- TiNb$_{3}$Ru$_{4}$ (No. 123), (001) in-plane biaxial strain of -1.2%: PBE strain component in the direction normal to (001) 1.651 %
- Bi$_{2}$O$_{2}$Se (No. 139), (001) biaxial strain, ε$_{∥}$ = +1.6%, ε$_{⊥}$ = 0: HSE06@PBE calculated band gap 0.98 eV
- Ti$_{2}$Nb$_{2}$Co$_{5}$Ni (No. 123), +0.75% uniaxial strain parallel to [110]: PBE density of states within about 0.2 eV of the Fermi energy 1.083 states/eV per atom, spin polarization around the Fermi energy 13.98 %, largest atomic spin magnetic moment 1.137 μB, strain-induced change in total energy 0.458 meV per atom, axial stress under uniaxial loading (tensile positive) 1.470 GPa
- YGa$_{2}$ (No. 191): PBEsol elastic stiffness c33 96.03 GPa, elastic stiffness c44 62.94 GPa, direction-averaged ω$_{p}$ 4.887 eV, intraband plasma frequency ω$_{p}$ (E ∥ ab) 5.166 eV, intraband plasma frequency ω$_{p}$ (E ∥ c) 4.276 eV, (ρλ)_avg over directions 14.31 10⁻¹⁶ Ω m²
- ferroelectric orthorhombic HfO$_{2}$, (001) in-plane biaxial strain of +1%: PBE m$_{h}$* (harmonic average over directions) 1.905 m_e, strain-induced change in total energy 2.706 meV per atom, mean in-plane stress σ$_{∥}$ (positive = tensile) 4.053 GPa
- GaAl2H9 (P-3m1): SCAN (remark: doubtful) density of states within about 0.4 eV of the Fermi energy 0.025 states/eV per atom
- RhCo (No. 156): PBEsol (remark: without LO-TO splitting) highest phonon wavenumber at q = 0 (without LO–TO splitting) 295 cm-1
- B20 CoSi, -1% uniaxial strain parallel to [001]: PBE (remark: without LO-TO splitting) highest phonon wavenumber at q = 0 (without LO–TO splitting) 429 cm-1; vs experiment: unstrained CoSi (P213): highest zone-centre phonon 420 cm⁻¹ (single crystal, infrared reflectivity)
- Cd$_{3}$F$_{2}$Br$_{2}$Cl$_{2}$ (No. 69), +1% uniaxial strain parallel to [001]: PBE (remark: doubtful) m$_{h}$* (harmonic average over directions) 2.857 m_e
- Fe$_{2}$PtNi (No. 10), (001) biaxial strain, ε$_{∥}$ = +1.5%, ε$_{⊥}$ = 0: PET-OMat-S (machine-learned potential) strain-induced change in total energy 7.129 meV per atom, mean in-plane stress σ$_{∥}$ (positive = tensile) 5.804 GPa
- ReBiO$_{4}$ (No. 63), -3% axial strain along [001] at fixed cross-section: PBE density of states within about 0.4 eV of the Fermi energy 0.224 states/eV per atom
- wurtzite MgTe (P63mc): PBE0@PBE calculated minimum direct band gap 3.819 eV; vs experiment: band gap 3.49 eV (β, wurtzite, direct)